First-principles data

PBE predicts that an isolated sheet of Sn₃S₂Se₄ has a reciprocal of the direction-averaged inverse hole effective mass of 0.413 m0.
PBE gives GeBi₂Te₄ (R3m, #160) (remark: doubtful: it includes the strain energy of another functional's geometry) a formation enthalpy of -0.17 eV atom⁻¹. Measurements on GeBi2Te4 (alloy, R-3m) find a formation enthalpy of -114 kJ/mol (quantitative DTA).
PBEsol predicts that the Zn_Bi defect in a sheet of Bi₂Te₃ (dopant: Zn, 25%) (remark: doubtful) has an E_vac − EF of 5.45 eV.
r²SCAN predicts that the Co_Fe× defect in CoFe (P2₁/m, #11) (32-atom supercell) has a density of electronic states g(E) within roughly 0.4 eV on either side of the Fermi level of 0.582 states/eV per atom, a spin polarization ratio near the Fermi energy of -55.72 %, a total spin moment per cell of 74.25 Bohr magnetons and a largest atomic spin magnetic moment of 2.927 Bohr magnetons.
PET-OMAD-S (machine-learned potential) predicts that a (112̄0) slab of KLuS₂ (R3̄m, #166) (4.0 Å slab) has a surface energy of 0.43 J/m2.
r²SCAN gives a (111) slab of L12 Pt₃Mn (Pm3̄m, #221) (9.1 Å slab) a net spin moment of 1.20 μ_B/atom.
revTPSS predicts that the Va_As× defect (site 2 of 2) in Pd₂As (P31m, #157) (27-atom supercell) has a density of electronic states g(E) within roughly 0.4 eV on either side of the Fermi level of 0.423 states/eV per atom.
PBEsol gives a (101̄0) slab of alpha-NaS (P6̄2m, #189) (4.4 Å slab) a surface energy of 0.43 J/m2.